At the PBE0 level, RhGa3 in P4_2/mnm shows a cell parameter a of 6.481 angstrom and a length of lattice vector c of 6.558 angstrom. In the lab, it shows a = 6.481, c = 6.527 Å (powder XRD).